{"compound": "InGa4P2As3", "space_group": "R3m", "method": "DFT (r2SCAN)", "lowest optical phonon at the zone centre (negative if imaginary) [cm⁻¹]": 43.62}
{"compound": "Cu2SrO2", "space_group": "I41/amd", "system": "+0.8% [110] uniaxial strain", "method": "rigid-ion Morse (force field)", "remark": "doubtful: it relaxed to a cell whose proportions differ from the given one's by over 8%", "energy relative to the unstrained cell [meV/atom]": 0.125, "uniaxial stress, positive in tension [GPa]": 0.371}
{"compound": "InAgAuSn", "space_group": "I-4m2", "method": "HISS", "density of states within about 0.2 eV of the Fermi level [states/eV per atom]": 0.298}
{"compound": "CuCd5", "space_group": "P4/mmm", "method": "DFT (r2SCAN)", "volume [Å³ per atom]": 19.6}
{"compound": "Ca2Na2AsP", "space_group": "P-4m2", "method": "r²SCAN+D3(BJ)", "static permittivity": 9.2}
{"compound": "delafossite AlAgO2", "space_group": "R-3m", "system": "(0001) in-plane biaxial strain of -0.8%", "method": "r²SCAN0", "calculated band gap [eV]": 3.85, "observed": "unstrained AlAgO2 (3-layer polytype, R-3m): band gap = 3.2 eV (powder, diffuse reflectance)"}
{"compound": "ordered ZrS1.5Te0.5", "space_group": "P3m1", "system": "in the Pt2S3Te lattice", "method": "DFT (r2SCAN)", "density of states within about 0.2 eV of the Fermi level [states/eV per atom]": 0.189}
{"compound": "HfTi2Rh2NiAl3", "space_group": "Amm2", "method": "DFT (r2SCAN)", "volume [Å³ per atom]": 15.2}
{"compound": "CaPtBi2", "space_group": "P-6m2", "method": "hybrid DFT (HSE06)", "volume [Å³ per atom]": 28.6}
{"compound": "PbSi4C", "space_group": "Imm2", "system": "-2.4% uniaxial strain along [010]", "method": "hybrid DFT (HSE06)", "density of states within about 0.2 eV of the Fermi level [states/eV per atom]": 0.221, "energy relative to the unstrained cell [meV/atom]": 4.457, "uniaxial stress, positive in tension [GPa]": -3.377}
{"compound": "Mg2SiO4", "space_group": "P-3m1", "method": "r²SCAN+D3(BJ)-ATM", "calculated band gap [eV]": 5.69, "observed": "Mg2SiO4 (forsterite, Pnma): band gap = 8.8 eV"}
{"compound": "Ta6GeSi2", "space_group": "P-62m", "method": "PET-OMat-S (machine-learned potential)", "elastic constant C44 [GPa]": 104.5, "Poisson's ratio (Hill average)": 0.314, "longitudinal speed of sound in a polycrystal [km/s]": 4.818, "transverse speed of sound in a polycrystal [km/s]": 2.509, "elastic Debye temperature [K]": 326.8}
{"compound": "AuSbS2", "space_group": "Pnma", "method": "r²SCAN+D3(BJ)", "calculated band gap [eV]": 0.95}
{"compound": "LiRhSe2", "space_group": "P-3m1", "method": "hybrid DFT (HSE06)", "remark": "doubtful", "mean electron mass [electron masses]": 0.49}
{"compound": "LuSc3In2N6", "space_group": "P3m1", "method": "DFT (PBEsol)", "energy of formation [eV per atom]": -1.28}
{"compound": "ScRhCuAl", "space_group": "F-43m", "method": "DFT (r2SCAN)", "electron-phonon coupling constant λ": 0.440, "electrons' mean free path at 300 K [nm]": 5.559}
{"compound": "Al2W", "space_group": "Cmcm", "method": "DFT (PBEsol)", "density of states within about 0.2 eV of the Fermi level [states/eV per atom]": 0.268}
{"compound": "La2AuGe", "space_group": "Amm2", "method": "DFT (PBEsol)", "lowest optical phonon at the zone centre (negative if imaginary) [cm⁻¹]": 73.40, "electron-phonon coupling constant λ": 0.899, "electrons' mean free path at 300 K [nm]": 2.285}
{"compound": "Cs2TeO4", "space_group": "I-42m", "system": "in the Rb2TeO4 lattice", "method": "HSE12s", "calculated smallest direct gap [eV]": 5.339}
{"compound": "TaSrF7", "space_group": "P21/m", "method": "HSEsol", "calculated band gap [eV]": 7.71}
{"compound": "Ga2Al3Sb5", "space_group": "I-4m2", "method": "DFT (PBEsol)", "volume [Å³ per atom]": 28.9}
{"compound": "B5N4As", "space_group": "I-4", "method": "GFN1-xTB (tight binding)", "transverse speed of sound in a polycrystal [km/s]": 7.647, "elastic Debye temperature [K]": 1295}
{"compound": "Cr3VSe3S3", "space_group": "P1", "method": "DFT (LDA)", "remark": "not the ground state", "largest spin moment on one atom [μB]": 2.758}
{"compound": "Zn3AgKO4", "space_group": "Cm", "system": "(010) in-plane biaxial strain of +1.6%", "method": "rev-vdW-DF2", "calculated smallest direct gap [eV]": 0.241}